Sn2CdCaO6 in R3; MACE-MPA-0 (machine-learned potential); average volume per atom 13.7 Å³ per atom
SnO2 in P42/nmc; PBE; average volume per atom 11.9 Å³ per atom [experiment: SnO2 (P42/mnm): volume 11.91 Å³/atom (diffraction)]
CoPt2Fe in I-4m2; PBEsol; calculated bandgap energy 0.00 eV
InSb in F-43m, cell parameters taken from GaSb; PBE; calculated bandgap energy 0.54 eV [experiment: unstrained InSb (zincblende, F-43m): band gap 0.18 eV (298 K)]
Sb2AsPO8, 2D slab; PBEsol (remark: doubtful); CBM depth below vacuum 3.17 eV
In8Pd2AuAg in P422; PBE; calculated bandgap energy 0.00 eV
LiZnP in F-43m, +2.25% uniaxial strain along [110], other dimensions held; PBEsol; average nearest-neighbor distance 2.461 angstrom; minimum first-shell distance around Zn 2.458 angstrom; longest center-to-vertex distance in the Zn coordination polyhedron 2.493 angstrom
Ge2SSe in Pmn21; rVV10; E_form -0.34 eV/atom